Computed values

1. Zn3Sn5 (Pmmm, no. 47): DFT (PBEsol) E_form 0.11 eV atom⁻¹
2. mercury telluride (HgTe) (P63/mmc, no. 194), pressurized to 4 GPa: AM05 volume per atom 31.2 Å^3/atom; vs observed: HgTe (F-43m) at ambient pressure: volume = 33.50 Å³/atom (diffraction)
3. InGa3PNAs2 (Pmm2, no. 25): revTPSS (remark: doubtful: it includes the strain energy of another functional's geometry) E_form -0.11 eV atom⁻¹
4. Mg2PdO4 (Cmmm): MACE-MPA-0 (machine-learned potential) bulk modulus 103 GPa
5. Co3Ni2Si5 (P4/mmm, no. 123): DFT (PBEsol) net magnetization 0.09 μ_B/atom
6. Mo4Ag (I4/m, no. 87): DFT (r2SCAN) elastic stiffness constant C33 340.7 GPa, elastic stiffness constant C44 71.73 GPa, Poisson's ratio from the Hill-averaged bulk and shear moduli 0.376, polycrystalline P-wave velocity 5.460 km/s, transverse wave speed cT in a polycrystalline solid 2.433 km/s, θD from the mean sound velocity 324.6 K
7. CeIr3B (Pm-3m, no. 221), (001) biaxial strain, ε = -0.8%: DFT (PBEsol) crystal density 16.21 g/cc, average nearest-neighbor distance ⟨dNN⟩ 2.274 Å, minimum distance from B to its nearest neighbors 2.094 Å, d_max from B to its first coordination shell 2.125 Å, out-of-plane strain normal to (001) 0.703 %
8. NbAl6 (C2/m): DFT (PBEsol) DOS within ~0.2 eV of EF 0.487 states/eV per atom, arithmetic mean of the Voigt and Reuss shear moduli 39.26 GPa, Young's modulus E in the Hill approximation 104.0 GPa, Poisson's ratio from the Hill-averaged bulk and shear moduli 0.325, polycrystalline P-wave velocity 6.398 km/s, transverse wave speed cT in a polycrystalline solid 3.261 km/s
9. W2CoPtNi2 (P4mm, no. 99): DFT (PBEsol) polycrystalline P-wave velocity 5.122 km/s, transverse wave speed cT in a polycrystalline solid 2.587 km/s, θD from the mean sound velocity 368.4 K
10. TiAl2 (P6422, no. 181): r²SCAN+SOC volume per atom 16.6 Å^3/atom; vs observed: TiAl2 (Cmmm): volume = 16.09 Å³/atom (diffraction)
11. ZrSnSi6C4Ge4 (Amm2): DFT (r2SCAN) E_form 0.21 eV atom⁻¹
12. CHI3 (P63, no. 173), pressurized to 3 GPa: HSE06+BSE electron–hole binding energy of the lowest direct excitonic state 0.538 eV